LaMn3O4 (Pm-3n) by PBEsol => atomic volume 11.5 Å³ per atom
SrAu4Sb4 (I4/m) by PET-MAD-S 1.6 (machine-learned potential) => atomic volume 27.6 Å³ per atom
U2Rh2In (P4/mbm) by PBEsol => atomic volume 19.8 Å³ per atom
In3Ga4P3Sb4 (R3m) by PBEsol => atomic volume 27.2 Å³ per atom
InGaAl3Sb5 (Cm), +1.6% (001) biaxial strain by PBEsol => atomic volume 30.7 Å³ per atom
ScPd6Si2 (P-62m) by HSE06 => atomic volume 14.9 Å³ per atom
Sn3Se2Te (P2/m) by r²SCAN => atomic volume 29.0 Å³ per atom
Pb6SnSTe6 (R3m) by r²SCAN => atomic volume 33.2 Å³ per atom
LaCoSn6 (P4/mmm) by r²SCAN => atomic volume 26.3 Å³ per atom
NiCu3Al (I4mm), P = 2.5 GPa by r²SCAN => atomic volume 11.6 Å³ per atom
RuC (Immm) by optB88-vdW => atomic volume 10.9 Å³ per atom
ZnTe (R3m) by PBEsol => atomic volume 27.9 Å³ per atom [expt.: ZnTe (F-43m): volume 28.22 Å³/atom (diffraction)]
TiNbAl6 (Cmmm) by PBEsol => atomic volume 15.6 Å³ per atom
Hf3PN (Cmcm) by PBEsol => atomic volume 15.0 Å³ per atom
MgAu2CoC (P4/mmm) by r²SCAN => atomic volume 14.5 Å³ per atom
Ta2Se3 (P2_1/m), -0.75% (100) biaxial strain by PBEsol => atomic volume 19.2 Å³ per atom